Relaxed structures from a DFT study of 3C-SiC (F-43m) with S on 3.12% of the Si sites (1.5×10²¹ cm⁻³); periodic array of neutral dopants, at the undoped r2SCAN lattice

They can include metastable forms, forms that only their symmetry keeps from distorting, and reference structures, such as a clean host or a free molecule. Many lattices were held, and may come from another functional.

A doped cell (32 C, 1 S and 31 Si atoms), relaxed in r2SCAN on the undoped crystal's lattice:
64
Lattice="8.7134 0 0 0 8.7134 0 0 0 8.7134" pbc="T T T"
S 0 0 0
Si 4.357 0 0
Si 6.524 2.189 0.03
Si 0 4.357 0
Si 4.357 4.357 0
Si 2.189 6.524 0.03
C 1.053 1.053 1.053
C 5.443 1.09 1.09
C 3.259 3.259 1.09
C 7.624 3.27 1.09
C 1.09 5.443 1.09
C 5.455 5.455 1.09
C 3.27 7.624 1.09
C 7.66 7.66 1.053
Si 6.524 0.03 2.189
Si 4.354 2.181 2.181
Si 8.684 2.189 2.189
Si 2.181 4.354 2.181
Si 6.533 4.359 2.181
Si 0.03 6.524 2.189
Si 4.359 6.533 2.181
Si 2.189 8.684 2.189
C 3.259 1.09 3.259
C 7.624 1.09 3.27
C 1.09 3.259 3.259
C 5.445 3.268 3.268
C 3.268 5.445 3.268
C 7.623 5.455 3.259
C 1.09 7.624 3.27
C 5.455 7.623 3.259
Si 0 0 4.357
Si 4.357 0 4.357
Si 2.181 2.181 4.354
Si 6.533 2.181 4.359
Si 0 4.357 4.357
Si 4.357 4.357 4.357
Si 2.181 6.533 4.359
Si 6.533 6.533 4.354
C 1.09 1.09 5.443
C 3.268 3.268 5.445
C 5.445 5.445 5.445
C 7.624 7.624 5.443
C 5.455 1.09 5.455
C 7.623 3.259 5.455
C 1.09 5.455 5.455
C 3.259 7.623 5.455
Si 2.189 0.03 6.524
Si 0.03 2.189 6.524
Si 4.359 2.181 6.533
Si 2.181 4.359 6.533
Si 6.533 4.354 6.533
Si 4.354 6.533 6.533
Si 8.684 6.524 6.524
Si 6.524 8.684 6.524
C 3.27 1.09 7.624
C 1.09 3.27 7.624
C 5.455 3.259 7.623
C 7.624 5.443 7.624
C 3.259 5.455 7.623
C 5.443 7.624 7.624
C 7.66 1.053 7.66
C 1.053 7.66 7.66
Si 2.189 2.189 8.684
Si 6.524 6.524 8.684

A doped cell (32 C, 1 S and 31 Si atoms), relaxed in r2SCAN on the undoped crystal's lattice:
64
Lattice="8.7134 0 0 0 8.7134 0 0 0 8.7134" pbc="T T T"
Si 6.518 2.178 0.027
Si 4.358 4.362 0.001
Si 2.175 6.521 0.027
Si 6.545 6.548 0.032
C 1.119 1.123 1.084
C 5.444 1.083 1.095
C 3.271 3.273 1.083
C 7.622 3.266 1.088
C 1.079 5.447 1.095
C 5.431 5.434 1.087
C 3.263 7.625 1.088
C 7.563 7.566 1.146
Si 4.356 2.178 2.173
Si 8.682 2.178 2.191
Si 2.175 4.359 2.173
Si 6.526 4.362 2.184
Si 4.358 6.529 2.183
Si 8.677 6.548 2.165
Si 2.175 8.685 2.192
Si 6.545 8.681 2.165
C 3.26 1.092 3.255
C 7.614 1.083 3.265
C 1.088 3.263 3.255
C 5.441 3.264 3.269
C 3.26 5.444 3.269
C 7.622 5.434 3.279
C 1.08 7.617 3.265
C 5.431 7.625 3.279
Si 8.712 0.001 4.345
Si 2.178 2.182 4.343
Si 6.536 2.179 4.353
Si 4.354 4.358 4.355
Si 8.708 4.361 4.351
Si 2.175 6.54 4.354
Si 6.526 6.529 4.351
Si 4.358 8.711 4.351
C 1.091 1.094 5.423
C 5.454 1.092 5.45
C 3.265 3.269 5.444
C 7.627 3.274 5.439
C 5.441 5.444 5.449
C 1.088 5.458 5.45
C 3.271 7.63 5.439
C 7.622 7.625 5.447
Si 2.202 0.035 6.507
Si 0.032 2.205 6.507
Si 4.366 2.182 6.531
Si 2.178 4.37 6.531
Si 6.537 4.359 6.534
Si 4.356 6.54 6.534
Si 8.682 6.521 6.535
Si 6.518 8.686 6.535
C 3.286 1.094 7.618
C 7.625 1.123 7.59
C 1.091 3.29 7.618
C 5.454 3.263 7.621
C 7.614 5.448 7.63
C 3.26 5.458 7.621
C 1.119 7.628 7.59
C 5.444 7.617 7.63
S 0.308 0.311 8.401
Si 4.365 0.001 8.711
Si 2.202 2.205 8.678
Si 8.712 4.368 8.711
